First-principles data

[EAM (force field)] hexagonal close-packed Nb (remark: doubtful: it relaxed to a cell whose proportions differ from the given one's by over 8%): V/N = 18.0 A^3/atom [measured: Nb (Im-3m): volume = 18.07 Å³/atom (diffraction)]
[PET-OMat-S (machine-learned potential)] Ni4AgCuSn2 (R-3m), -0.8% biaxial strain in the (0001) plane: V/N = 13.9 A^3/atom